Simulation summary

Cu3Au-type PbPd3 by r2SCAN => V/N 16.9 Å3/atom [measured: volume = 16.16 Å³/atom (diffraction)]
B2 CoGa (Pm-3m) by r2SCAN => B_0 203 GPa
wurtzite cadmium selenide (P63mc, hexagonal) by PBEsol => softest optical mode frequency at q = 0 (negative if unstable) 29.81 1/cm, direction-averaged lattice contribution to the thermal conductivity at 300 K 7.582 W/m·K, lattice thermal conductivity κ_⊥ (normal to c) at 300 K 7.298 W/m·K, κ_L,c(300 K) 8.150 W/m·K, κ_l,avg (300 K, no isotope scattering) 7.797 W/m·K [measured: thermal conductivity = 9 W/(m K) (295 K), thermal conductivity = 6.2 W/(m K) (hexagonal, point group 6mm, single crystal, in the basal plane, 293 K), thermal conductivity = 6.9 W/(m K) (hexagonal, single crystal, along c, undoped)]
strontium subnitride (R-3m, rhombohedral), using the Ca2N cell parameters by r2SCAN => product of resistivity and electron mean free path in the ab plane 22.57 10⁻¹⁶ Ω m², bulk resistivity × MFP, c direction 105.6 10⁻¹⁶ Ω m²
W2TaMo (P4/mmm, tetragonal) by EAM (force field) => elastic stiffness coefficient c44 128.2 GPa, Poisson's ratio ν_H in the Hill approximation 0.299, polycrystalline longitudinal elastic wave velocity v_l 5.109 km s⁻¹, shear sound speed (polycrystalline) 2.734 km s⁻¹, elastic-constant Debye temperature T_D 358.7 K
CaAl2Si2-type Mg2BaAs2 (P-3m1, trigonal) by PBEsol => Hill shear modulus 35.00 GPa, E_VRH 84.84 GPa, elastic stiffness coefficient c11 92.99 GPa, elastic stiffness coefficient c12 27.50 GPa, elastic stiffness coefficient c13 27.31 GPa
NiYSb (F-43m, cubic), under biaxial strain of +3.6% in the (001) plane by PET-OMAD-S (machine-learned potential) => V/N 21.7 Å3/atom [measured: unstrained NiYSb (F-43m): volume = 20.96 Å³/atom (diffraction)]
fluorite-type lanthanum dihydride by LDA => V/N 14.3 Å3/atom [measured: volume = 15.17 Å³/atom (diffraction)]
MoTa (P4/mmm, tetragonal), 3:3 superlattice by PBEsol => V/N 16.4 Å3/atom
MgB2SnO6 (R-3, rhombohedral) by LDA => calculated smallest direct gap 3.748 eV
Al2WHf3C2 (P3m1, trigonal) by PBE => formation enthalpy -0.56 eV atom⁻¹
cadmium oxide (Fm-3m, cubic), under biaxial strain of +1.5% in the (111) plane by r2SCAN => total energy per atom referenced to zero strain 3.828 meV atom⁻¹, average of the two in-plane principal stresses (tension taken as positive) 3.100 GPa
anti-La2O3-type Mg3Sb2, under biaxial strain of -3% in the (0001) plane by PBE => total energy per atom referenced to zero strain 15.68 meV atom⁻¹, average of the two in-plane principal stresses (tension taken as positive) -3.282 GPa
Ni2CuSi (Fm-3m, cubic) by r2SCAN => formation enthalpy -0.34 eV atom⁻¹
LaCo2B2 (I4/mmm), +3% uniaxial strain along [001] by LDA => near-Fermi-level density of states (DOS, window half-width ≈ 0.2 eV) 0.451 states/eV per atom
delafossite silver indium oxide, 4 GPa by PBEsol => V/N 14.1 Å3/atom [measured: AgInO2 (R-3m) at ambient pressure: volume = 14.63 Å³/atom (diffraction)]
hexagonal close-packed zirconium by PBEsol => B_0 99 GPa [measured: bulk modulus = 89.24 GPa (298 K)]
LiF (Fm-3m) by LAK => calculated E_g 10.71 eV [measured: band gap = 14.2 eV (bulk)]
L12 In3Y, 2 GPa by PBE => near-Fermi-level density of states (DOS, window half-width ≈ 0.2 eV) 0.445 states/eV per atom
TaTiC2 (R-3m, rhombohedral) by r2SCAN => product of resistivity and electron mean free path in the ab plane 9.687 10⁻¹⁶ Ω m², bulk resistivity × MFP, c direction 9.207 10⁻¹⁶ Ω m²
α-sodium cobalt oxide, 10 GPa by PBEsol => softest optical mode frequency at q = 0 (negative if unstable) 233.4 1/cm, direction-averaged lattice contribution to the thermal conductivity at 300 K 50.66 W/m·K, lattice thermal conductivity κ_⊥ (normal to c) at 300 K 65.43 W/m·K, κ_l,avg (300 K, no isotope scattering) 50.70 W/m·K [measured: NaCoO2 (R-3m) at ambient pressure: thermal conductivity = 37 W/(m K) (in the basal plane, 300 K)]
TaZr2NbN4 (P-6m2) by r2SCAN => softest optical mode frequency at q = 0 (negative if unstable) 94.77 1/cm
CaC2-type strontium carbide by PBE => calculated E_g 1.71 eV
SnGeSi4 (I-4m2) by GFN1-xTB (tight binding) (remark: without LO-TO splitting) => highest phonon wavenumber at q = 0 (without LO–TO splitting) 455 1/cm
alpha-magnesium bismuthide (P-3m1, trigonal) by PET-OMAD-S (machine-learned potential) => B_0 39 GPa [measured: bulk modulus = 38.4 GPa (resonant ultrasound spectroscopy)]
HgBeS2 (R3m, rhombohedral) by PBE => average electron effective mass 0.16 m0
NiRuSi2 (P4/mmm, tetragonal) by PBEsol => elastic stiffness coefficient c13 181.6 GPa, elastic stiffness coefficient c33 357.5 GPa, elastic stiffness coefficient c44 86.87 GPa, Poisson's ratio ν_H in the Hill approximation 0.347, polycrystalline longitudinal elastic wave velocity v_l 6.703 km s⁻¹, shear sound speed (polycrystalline) 3.241 km s⁻¹
GaBAs2 (R3m, rhombohedral), biaxially strained by +2.4% in the (0001) plane, cell otherwise fixed by r2SCAN => total energy per atom referenced to zero strain 13.76 meV atom⁻¹, average of the two in-plane principal stresses (tension taken as positive) 4.820 GPa
ordered Sc0.5Al0.5N (P-4m2, tetragonal) by LDA => V/N 12.0 Å3/atom
D03 AlCu3 by r2SCAN => near-Fermi-level density of states (DOS, window half-width ≈ 0.2 eV) 0.258 states/eV per atom, mean magnitude of the group velocity on the Fermi surface 12.13 10⁵ m/s
InAlPAs (P3m1), +1.5% biaxial strain in the (0001) plane, other dimensions held by PET-MAD-S 1.6+D3(BJ) (machine-learned potential) => total energy per atom referenced to zero strain 5.523 meV atom⁻¹, average of the two in-plane principal stresses (tension taken as positive) 2.397 GPa
MoWGeSi (P3m1, trigonal) by PBEsol => elastic-constant Debye temperature T_D 436.8 K